| crystal | symmetry | system | functional | remark | result | lab value |
|---|---|---|---|---|---|---|
| TaGe2 | P6222 | at 15 GPa | r2SCAN | - | density of states within about 0.2 eV of the Fermi energy 0.337 states/eV per atom | - |
| Ge3C | R3m | - | PET-OMAD-S (machine-learned potential) | - | bulk modulus B 95 GPa | - |
| hexagonal ZnPbSe<sub>2</sub> | P6<sub>3</sub>mc | - | PBEsol | - | E<sub>f</sub> -0.4 eV per atom | - |
| rhombohedral Y<sub>2</sub>GeBr<sub>2</sub> | R-3m | - | PET-OMat-S+D3(BJ) (machine-learned potential) | without LO-TO splitting | ω<sub>max</sub>(Γ) 229 cm^-1 | - |
| In4Se3S3 | Cm | - | optPBE-vdW | - | effective mass of electrons 0.13 m_0 | - |
| MgCa2F6 | P-31m | +3% uniaxial strain along [0001], other dimensions held | PBEsol | without LO-TO splitting | ω<sub>max</sub>(Γ) 409 cm^-1 | - |
| orthorhombic Ca<sub>3</sub>SeC<sub>3</sub> | Cmmm | - | PET-MAD-S 1.6+D3(BJ) (machine-learned potential) | without LO-TO splitting | ω<sub>max</sub>(Γ) 1702 cm^-1 | - |
| Na2CdSnTe4 | I-4 | - | LDA | doubtful: it includes the strain energy of another functional's geometry | E<sub>f</sub> -0.4 eV per atom | - |
| K2TaSCl5 | I4mm | - | rev-vdW-DF2 | doubtful | effective mass of electrons 1.27 m_0 | - |
| cubic InPt<sub>2</sub>Sc | Fm-3m | - | r2SCAN | - | ρ 13.01 g/cm^3; nearest-neighbor distance averaged over all atoms 2.835 Å; unit-cell parameter a 6.548 Å; mean Pt-site bond distance (CN = 8) 2.835 Å | - |
| monoclinic MgSr<sub>5</sub>O<sub>6</sub> | C2/m | - | r2SCAN | - | cell volume per atom 16 Å3/atom | - |
| xenotime-type LuPO<sub>4</sub> | - | - | r2SCAN | - | cell volume per atom 11 Å3/atom | volume = 11.40 Å³/atom (diffraction) |
| Pb2Fe2OS2F2 | I4/mmm | -1% biaxial strain in the (001) plane | PBEsol | - | cell volume per atom 16 Å3/atom | - |
| tetragonal Ru<sub>2</sub>Sc<sub>3</sub>Si | P4/mmm | - | LDA | - | density of states within about 0.2 eV of the Fermi energy 0.380 states/eV per atom | - |
| Na2LiPb | F-43m | - | PET-OMAD-S (machine-learned potential) | - | G<sub>H</sub> 6.88 GPa; aggregate Young's modulus Y (VRH) 18.31 GPa; elastic constant C<sub>11</sub> 20.97 GPa; elastic constant C<sub>12</sub> 16.63 GPa; elastic constant C<sub>44</sub> 14.13 GPa; Voigt-Reuss-Hill Poisson ratio ν<sub>VRH</sub> 0.331 | - |
| tetragonal ZnHgTe<sub>2</sub> | I-42d | - | r2SCAN | - | ρ 6.812 g/cm^3; nearest-neighbor distance averaged over all atoms 2.699 Å; unit-cell parameter a 6.352 Å; unit cell dimension c 12.60 Å; mean Hg-site bond distance (CN = 4) 2.840 Å | - |
| CdZn3SSe3 | P3m1 | - | HSE06 | - | calculated energy band gap 1.9 eV | - |
| rhombohedral In<sub>5</sub>P<sub>3</sub>AsSb | R3m | - | PET-MAD-S 1.6 (machine-learned potential) | without LO-TO splitting | ω<sub>max</sub>(Γ) 326 cm^-1 | - |
| monoclinic B<sub>4</sub>N<sub>2</sub>AsP | Pm | - | HSE06 | - | aggregate shear-wave velocity V<sub>S</sub> 6.881 km/s; Debye temperature from elastic constants 1085 K | - |
| tetragonal ScK<sub>2</sub>F<sub>5</sub> | P4/mmm | - | optB88-vdW | - | cell volume per atom 19 Å3/atom | - |
| hexagonal Mg<sub>6</sub>SeS<sub>5</sub> | P-62m | - | r2SCAN | - | E<sub>f</sub> -1.6 eV per atom | - |
| tetragonal RuO<sub>4</sub> | I-42m | pressure: 1.5 GPa | HSE06+D3 | without LO-TO splitting | ω<sub>max</sub>(Γ) 1011 cm^-1 | - |
| trigonal Hf<sub>3</sub>S<sub>2</sub>Se<sub>3</sub>Te | P3m1 | -0.8% (0001) biaxial strain | LDA | - | density of states within about 0.2 eV of the Fermi energy 0.181 states/eV per atom; energy difference ΔE with respect to the unstrained lattice 1.183 meV/atom; mean biaxial stress (tension positive) -1.159 GPa | - |
| trigonal YLiTe<sub>2</sub> | P-3m1 | - | SG4 | - | elastic constant C<sub>13</sub> 14.74 GPa; elastic constant C<sub>33</sub> 64.01 GPa; elastic constant C<sub>44</sub> 26.73 GPa; Voigt-Reuss-Hill Poisson ratio ν<sub>VRH</sub> 0.206; longitudinal acoustic velocity (polycrystalline average) 3.595 km/s; aggregate shear-wave velocity V<sub>S</sub> 2.188 km/s | - |
| CaTl2Br4 | C2/m | - | r2SCAN | - | E<sub>f</sub> -1.7 eV per atom | - |
| trigonal ZrHf<sub>2</sub>SSe<sub>5</sub> | P3m1 | lattice fixed to that of Hf<sub>2</sub>TiSSe<sub>5</sub> | HISS | - | calculated minimum direct band gap 2.157 eV | - |
| triclinic PtPdTe<sub>10</sub> | P-1 | - | r2SCAN | - | cell volume per atom 30 Å3/atom | - |
| tetragonal GaIn<sub>2</sub>Zr<sub>3</sub> | P4/mmm | - | PBEsol | - | density of states within about 0.2 eV of the Fermi energy 0.723 states/eV per atom; G<sub>H</sub> 52.85 GPa; aggregate Young's modulus Y (VRH) 136.3 GPa; elastic constant C<sub>11</sub> 168.2 GPa; elastic constant C<sub>12</sub> 72.63 GPa; elastic constant C<sub>13</sub> 82.58 GPa | - |
| SnC7 | P-43m | - | r2SCAN | - | effective mass of electrons 0.46 m_0 | - |
| Ga2AlAs3 | I-4m2 | at 1.5 GPa | HSE03 | - | calculated minimum direct band gap 1.738 eV | - |
| SrRuFeB2 | I-4m2 | - | PBEsol | - | bulk modulus B 65 GPa | - |
| PtNiAl2 | Cm | - | MACE-MPA-0 (machine-learned potential) | - | cell volume per atom 14 Å3/atom | - |